Within LAK, Mo3CrN4 in P2/m (+3% biaxial strain in the (001) plane) (remark: doubtful) is found to have a computed band gap of 0.0 eV.
Within HSE06@PBE, K2Sn2Se5 in C2/c is found to have a computed band gap of 1.6 eV.
Experimentally, CrCl3 (R-3) has an optical gap of 1.76 eV (single crystal, low-temperature absorbance). rhombohedral CrCl3 in R-3 was studied in LDA+U, where its computed band gap equals 2.4 eV.
InCuO in Cmme was studied in revPBE, where its computed band gap equals 0.0 eV.
Cd4S3Se in P3m1 (at 8 GPa) was studied in DFT-PBEsol, where its computed band gap equals 0.8 eV.
TaNbCo4 in R-3m (spins ferromagnetic) was studied in DFT (LDA), where its computed band gap equals 0.0 eV.
Pd2CoNiSn2Si2 in Pm was studied in revPBE, where its computed band gap equals 0.0 eV.
In the lab, unstrained Ba2YTaO6 (Fm-3m) shows a band gap of 4.6 eV (powder, diffuse reflectance). Within DFT-PBEsol, Ba2YTaO6 in P4/mmm (-1% uniaxial strain along [110]) is found to have a computed band gap of 2.4 eV.
Na6Cl5I in Cmmm (+1.5% biaxial strain in the (001) plane) was studied in HSE06@PBE, where its computed band gap equals 5.6 eV.
Within DFT-PBEsol, Cd2SSe in Cm (Cm order with 50% unlike pairs) is found to have a computed band gap of 0.7 eV.
Within DFT-PBEsol, In3Al2As5 in Cm is found to have a computed band gap of 0.4 eV.
Within HSE06@PBE, yttrium orthoaluminate in R-3c is found to have a computed band gap of 7.0 eV.
GeSiO4 in I-4 (+2.4% biaxial strain in the (110) plane) was studied in PBE0@PBE, where its computed band gap equals 7.4 eV.
In experiments on unstrained GaN (wurtzite, P63mc), the band gap is 3.5 eV. α-gallium nitride (+1% biaxial strain in the (0001) plane) was studied in HSE06@PBE, where its computed band gap equals 3.1 eV.
Within DFT-HSE06, Ge2ZrTiO6 in Pmm2 is found to have a computed band gap of 2.4 eV.
Ga5AlN6 in P31m was studied in HSE06@PBE, where its computed band gap equals 3.3 eV.